Simulation summary

Fe2SiO4 (space group Pnma)
functional: PBE+U
lattice constant a: 10.674 Å
lattice constant b: 6.162 Å
lattice constant c: 4.883 Å
experimental value: a = 10.47, b = 6.086, c = 4.818 Å (296 K, diffraction, on the paper's own axes)

Tm2CdS4 (space group No. 227)
functional: LAK
lattice constant a: 11.219 Å
experimental value: a = 11.085 Å (experimental value from ICSD)